Calculated properties

With LDA+U, we obtain for CrAsSe [Pca21, orthorhombic] (↑↑↓↓ spin order) a largest spin moment on one atom of 3.032 μB and an energy relative to the parallel start of 44.96 meV per Cr atom. Calculations on Fe6MnGe6 [P6/mmm, hexagonal] with SOGGA (remark: doubtful: it includes the strain energy of another functional's geometry) yield a formation energy of -0.20 eV/atom. Calculations on Ni3PdTi2HfSb4 [Pm, monoclinic] with MS-B86bl yield a volume of 18.3 Å³/atom. Calculations on orthorhombic Bi2S3 (uniaxially strained by -2% along [001]) with r²SCAN+D3(BJ) yield a hole mass (harmonic mean over directions) of 0.888 m_e, an energy relative to the unstrained cell of 1.896 meV/atom and a uniaxial stress, positive in tension of -1.195 GPa. Calculations on NiCu2Co2 [P1, triclinic] with MACE-MPA-0 (machine-learned potential) yield an energy relative to the C2/m order of -6.205 meV/atom. Calculations on GaRh2Mn [Fm-3m, cubic] with r²SCAN yield a formation energy of -0.69 eV/atom. With MACE-MPA-0 (machine-learned potential), we obtain for TiAlAgTe4 [I-4, tetragonal] a lowest optical phonon at the zone centre (negative if imaginary) of 32.06 cm⁻¹. Calculations on SnO2 [Fd-3m, cubic] (uniaxially strained by -3.6% along [110]) with SevenNet-0 (machine-learned potential) yield an energy relative to the unstrained cell of 7.751 meV/atom and a uniaxial stress, positive in tension of -4.533 GPa. Calculations on Co2Cu2Al3 [I4mm] with optB88-vdW (remark: doubtful: it includes the strain energy of another functional's geometry) yield a formation energy of -0.33 eV/atom. With LDA, we obtain for Ti2VC2 [P63/mmc, hexagonal] (in the HfTi2C2 lattice) a density of states within about 0.2 eV of the Fermi level of 0.491 states/eV per atom. Calculations on Y4In3BN8 [P3m1, trigonal] (under 10 GPa pressure) with BLYP yield a calculated band gap of 0.42 eV. With LDA, we obtain for Rh2CoFe5 [I4/mmm, tetragonal] (ε_biax = -1.5% in the (001) plane) a magnetic moment of 2.12 μB/atom. With WC, we obtain for SnBa6O8 [Fm-3m, cubic] (remark: doubtful) a hole mass (harmonic mean over directions) of 1.039 m_e. Calculations on V12Cu3Ni [I4/mmm] with MACE-MPA-0 (machine-learned potential) (remark: without LO-TO splitting) yield a highest zone-center phonon of 272 cm-1. With PBEsol, we obtain for RhFe [Pmma, orthorhombic] (remark: not the ground state; doubtful) a density of 10.80 g/cm³. Calculations on Hf3NiCo2 [P-3m1] with PBEsol+DMFT yield a calculated band gap of 0.00 eV. Calculations on PdSc2Sb3 [P-4m2, tetragonal] (ε_biax = -1.5% in the (001) plane) with HSEsol yield a calculated band gap of 0.00 eV. With PBEsol, we obtain for Ag3CuS2 [I41/a] (-1.6% biaxial strain in the (001) plane) a hole mass (harmonic mean over directions) of 0.518 m_e, a median energy of the optical transitions of 3.228 eV, an energy relative to the unstrained cell of 0.809 meV/atom and a mean in-plane stress, positive in tension of -0.355 GPa. Calculations on Cr2V5Mn [I4/mmm, tetragonal] (in the TiV5Cr2 lattice) with PBEsol yield a bulk modulus of 180 GPa. Calculations on TaSnSi6C4Ge4 [Amm2] with PBEsol yield a volume of 15.8 Å³/atom. With LAK, we obtain for AlO [Imm2, orthorhombic] ((010) biaxial strain, ε∥ = -3%, ε⊥ = 0) an electron effective mass of 0.67 m_e. Calculations on C2ClNO [P-1] (at 1.5 GPa) with HSE06+BSE yield a binding energy of the lowest direct exciton of 3.515 eV and an energy of the lowest bright exciton of 3.676 eV. With r²SCAN+rVV10, we obtain for C3H3BrO2 [Cmc21] (remark: doubtful) a hole mass (harmonic mean over directions) of 6.769 m_e. As measured, unstrained CdGeP2 (chalcopyrite, I-42d) has a = 5.738, c = 10.765 Å (single crystal, X-ray diffraction) and a density of 4.48 g/cm³. Calculations on CdGeP2 chalcopyrite (ε_biax = +0.8% in the (110) plane) with HSE06 yield a lattice constant a of 5.770 Å, a lattice constant c of 10.92 Å, a density of 4.512 g/cm³, a mean distance to the nearest neighbour of 2.397 Å, a shortest distance from Ge to its first shell of neighbours of 2.339 Å and a longest distance from Ge to its first shell of neighbours of 2.345 Å. With r²SCAN, we obtain for Cu2Ag2Co [I4/mmm, tetragonal] ((001) biaxial strain, ε∥ = +2%, ε⊥ = 0) a density of states within about 0.2 eV of the Fermi level of 0.398 states/eV per atom, a spin polarisation near the Fermi level of -28.24 %, a largest spin moment on one atom of 1.887 μB, an orbital moment of the most magnetic element of 0.088 μB, an energy relative to the unstrained cell of 8.907 meV/atom and a mean in-plane stress, positive in tension of 4.839 GPa. Calculations on Cu5NiCo2 [C2/m, monoclinic] with PET-OMat-S (machine-learned potential) yield a volume of 11.5 Å³/atom. Experiment gives SbPOCl8 (Pnma) a = 16.42, b = 8.06, c = 8.93 Å (diffraction, on the paper's own axes). With r²SCAN+D3(BJ), we obtain for SbPOCl8 [Pnma, orthorhombic] (under 1.5 GPa pressure) a lattice constant a of 15.76 Å, a lattice constant b of 7.747 Å, a lattice constant c of 8.570 Å, a density of 2.872 g/cm³, a mean distance to the nearest neighbour of 2.069 Å and a shortest distance from Sb to its first shell of neighbours of 2.143 Å. With r²SCAN, we obtain for TiCrH5 [Immm, orthorhombic] a formation energy of 0.07 eV/atom. Calculations on AuCsBr2 [P4/nmm, tetragonal] with r²SCAN yield an electron effective mass of 0.24 m_e. Calculations on Al2GaS3 [C2/m, monoclinic] with rev-vdW-DF2 yield a volume of 22.0 Å³/atom. Calculations on Bi2Mn3Sr2O2 [I4/mmm, tetragonal] (AFM stacking of FM (100) layers) with HSE06 yield a largest spin moment on one atom of 4.450 μB. With PBEsol, we obtain for BaCoO2 [Cmme] (+0.75% biaxial strain in the (010) plane) a density of states within about 0.4 eV of the Fermi level of 0.812 states/eV per atom, a largest spin moment on one atom of 2.014 μB, an energy relative to the unstrained cell of 0.846 meV/atom and a mean in-plane stress, positive in tension of 1.503 GPa.